DFT results

Compound; Symmetry; Case; Method; Remark; Cell volume per atom [Å^3/atom]; experiment
tetragonal SnMg3Te4; P4/mmm; -; DFT (PBEsol); -; 27; -
tetragonal BiCa4Te2Br; I4/mmm; at 2 GPa; hybrid DFT (HSE06); -; 31; -
HfZr2S2Se4; P3m1; at 1.5 GPa; HSE06+D3(BJ); -; 22; -
hexagonal NaO (sodium peroxide); P-6m2; -; OFR2; -; 12; NaO (P-62m): volume 12.48 Å³/atom (diffraction)
monoclinic ZnCa3O4; Pm; -; DFT (PBEsol); -; 15; -
rhombohedral GaIn3Sc3N7; R3m; +1% biaxial strain in the (0001) plane; PET-OMat-S (machine-learned potential); -; 12; -
monoclinic Sr2PN; Cm; -; HISS; doubtful: it relaxed to a cell whose proportions differ from the given one's by over 8%; 27; -
cubic LiZnSb (lithium zinc antimonide); F-43m; -; DFT (PBEsol); -; 21; -
tetragonal Sn4Co2Fe; I4/mmm; -; DFT (r2SCAN); doubtful; 17; -
rhombohedral CsGeBr3; R3m; -; DFT (PBEsol); -; 33; -
tetragonal Al2CuNiPt2Ti2; P-4m2; -3% uniaxial strain along [001]; MACE-MPA-0 (machine-learned potential); -; 14; -
rhombohedral Cu3AsSeS3; R3m; -; r2SCAN+D4; -; 19; -
orthorhombic Sn5Ge2Pb3; Imm2; -; DFT (PBEsol); -; 34; -
1T-palladium ditelluride; -; +1% uniaxial strain along [11-20]; DFT (r2SCAN); -; 25; unstrained PdTe2 (P-3m1): volume 23.90 Å³/atom (113 K, diffraction)
trigonal Pd3Mg2Sb; P-3m1; +1.2% biaxial strain in the (0001) plane; r2SCAN+SOC; -; 17; -
CuIr3; Cmmm; -; r2SCAN+SOC; -; 14; -
InSnI3; C2/m; -; DFT (r2SCAN); -; 42; -
tetragonal Pt3Mg2Ca; P4/mmm; -; DFT (PBEsol); -; 17; -
tetragonal WTi2; I4/mmm; -3% biaxial strain in the (001) plane; HISS; -; 16; -
tetragonal Zr2As; I4/mmm; -; hybrid DFT (HSE06); -; 20; -
tetragonal Au4Zr; I4/m; -; HISS; -; 18; -
tetragonal ZnAg2Au; P4/mmm; -; DFT (PBEsol); -; 16; -
cubic SnCuRhTi; F-43m; -; hybrid DFT (HSE06); -; 15; -
ScRh2In; Fm-3m; -; DFT (r2SCAN); -; 16; -